{"compound": "cubic NbN", "space_group": "#225", "system": "at 3 GPa", "method": "DFT-r2SCAN", "average volume per atom [Å³/atom]": 10.9, "experimental value": "NbN (Fm-3m) at ambient pressure: volume 10.50 Å³/atom (diffraction)"}
{"compound": "monoclinic Cu₂ZnSnSSe₃", "space_group": "#8", "system": "+3% biaxial strain in the (001) plane", "method": "PBEsol+D3(BJ)", "average volume per atom [Å³/atom]": 21.5}
{"compound": "orthorhombic BaTiO₃", "space_group": "#38", "method": "MACE-MPA-0 (machine-learned potential)", "average volume per atom [Å³/atom]": 13.5, "experimental value": "volume 12.87 Å³/atom (diffraction)"}
{"compound": "orthorhombic ZrTi₃Si₄", "space_group": "#36", "method": "DFT-PBEsol", "average volume per atom [Å³/atom]": 15.3}
{"compound": "WC-type MoN", "space_group": "#187", "system": "-3% biaxial strain in the (0001) plane", "method": "DFT-PBEsol", "average volume per atom [Å³/atom]": 9.5, "experimental value": "unstrained MoN (P63mc): volume 10.01 Å³/atom (diffraction)"}
{"compound": "fcc Co", "method": "DFT-PBEsol", "average volume per atom [Å³/atom]": 10.4, "experimental value": "volume 11.13 Å³/atom (291 K, diffraction)"}
{"compound": "tetragonal Na₅AuO₂S", "space_group": "#123", "system": "-1.6% biaxial strain in the (001) plane", "method": "PET-OMAD-S (machine-learned potential)", "average volume per atom [Å³/atom]": 18.9}
{"compound": "monoclinic Co₂AuBi", "space_group": "#4", "system": "at 4 GPa", "method": "PET-OMat-S (machine-learned potential)", "average volume per atom [Å³/atom]": 16.4}
{"compound": "rhombohedral MgZnO₂", "space_group": "#166", "method": "DFT-PBEsol", "average volume per atom [Å³/atom]": 9.5}
{"compound": "orthorhombic Cu₂HgSiTe₄", "space_group": "#40", "method": "DFT (LDA)", "average volume per atom [Å³/atom]": 27.1}
{"compound": "tetragonal Pb₅S₄Se", "space_group": "#139", "system": "at 3 GPa", "method": "DFT-r2SCAN", "average volume per atom [Å³/atom]": 25.8}
{"compound": "orthorhombic PbMgSSe", "space_group": "#25", "method": "DFT (LDA)", "average volume per atom [Å³/atom]": 29.0}
{"compound": "rock-salt VN", "method": "DFT-PBE", "average volume per atom [Å³/atom]": 8.7, "experimental value": "volume 8.79 Å³/atom (diffraction)"}
{"compound": "orthorhombic Ga₂AlP₃", "space_group": "#36", "system": "Cmc21 order with 44% unlike pairs", "method": "DFT-PBE", "average volume per atom [Å³/atom]": 21.2}
{"compound": "orthorhombic Cu₂AuAg", "space_group": "#25", "system": "+1% biaxial strain in the (001) plane", "method": "DFT-PBEsol", "average volume per atom [Å³/atom]": 14.5}
{"compound": "BaSrTi2S6", "space_group": "P4/mmm", "method": "DFT-PBE", "average volume per atom [Å³/atom]": 22.2}